Simulation summary

Within GGA-PBEsol, SrThCu2Ge2N2 in P4mm, #99 is found to have a cell volume per atom of 16 Å³ per atom.
CsRh8Zn2Ga2As3 in P4/mmm was studied in r²SCAN, where its cell volume per atom equals 17 Å³ per atom.
Within PBE0, the barium strontium zinc oxide Ba23Sr6ZnO30 in P1, #1 is found to have a cell volume per atom of 20 Å³ per atom.
LiHg10Zn6RuO18 in P1, #1 was studied in r²SCAN, where its cell volume per atom equals 15 Å³ per atom.
Within HSE, the lithium rhodium molybdenum oxide Li11RhMo6O24 in P1, #1 is found to have a cell volume per atom of 14 Å³ per atom.
Within r²SCAN, TaNbO5 in C2 is found to have a cell volume per atom of 12 Å³ per atom.
Within r²SCAN+rVV10, Ag3NbTe4 in P-43m is found to have a cell volume per atom of 32 Å³ per atom.
Within r²SCAN, BaPbBiSbO6 in R3, #146 is found to have a cell volume per atom of 16 Å³ per atom.
Within r²SCAN, the Hf-Ti compound HfTi12 in P-6, #174 (NSP calculation) is found to have a cell volume per atom of 17 Å³ per atom.
calcium oxide in P63/mmc, #194 was studied in HSE, where its cell volume per atom equals 14 Å³ per atom. Experimentally, CaO (Fm-3m) has a volume of 13.91 Å³/atom (diffraction).
Within r²SCAN, the mercury chromium oxide Hg3CrO5 in P3, #143 is found to have a cell volume per atom of 17 Å³ per atom.
the barium iridium oxide Ba3Ir2O9 in P-3m1, #164 was studied in HSE, where its cell volume per atom equals 15 Å³ per atom.
Within r²SCAN, the praseodymium ruthenium boride PrRu2B2 in Fddd, #70 is found to have a cell volume per atom of 15 Å³ per atom.
schmitterite (UTeO5) in Pbcm was studied in r²SCAN+D4, where its cell volume per atom equals 15 Å³ per atom. As measured, it has a volume of 15.30 Å³/atom (diffraction).
Within r²SCANh, 3R-LaCuO2 is found to have a cell volume per atom of 18 Å³ per atom. In the lab, LaCuO2 (R-3m) shows a volume of 18.10 Å³/atom (diffraction).
Within r²SCAN, ordered Li2Hf0.75Ti0.25N2 in Pm, #6 is found to have a cell volume per atom of 10 Å³ per atom.
the La-Th compound La2Th in I4/mmm, #139 was studied in r²SCAN+rVV10, where its cell volume per atom equals 34 Å³ per atom.
Within r²SCAN, the Hf-Au-In compound HfAuIn in F-43m, #216 is found to have a cell volume per atom of 22 Å³ per atom.
the scandium titanium nitride Sc5Ti4N7 in P-3m1, #164 was studied in r²SCAN, where its cell volume per atom equals 12 Å³ per atom.
the yttrium thorium nitride YThN2 in R-3m, #166 was studied in r²SCAN, where its cell volume per atom equals 16 Å³ per atom.
Within r²SCAN, the vanadium cobalt boride V3Co2B4 in Immm, #71 is found to have a cell volume per atom of 9 Å³ per atom.
calcite-type aluminum orthoborate was studied in r²SCAN+rVV10, where its cell volume per atom equals 8 Å³ per atom. Experiment gives it a volume of 7.91 Å³/atom (diffraction).
Within r²SCAN+rVV10, Ag2TiNbSe4 in Cm is found to have a cell volume per atom of 21 Å³ per atom.
NaCu2SbS4 in I-4 was studied in HSE06+D3, where its cell volume per atom equals 21 Å³ per atom.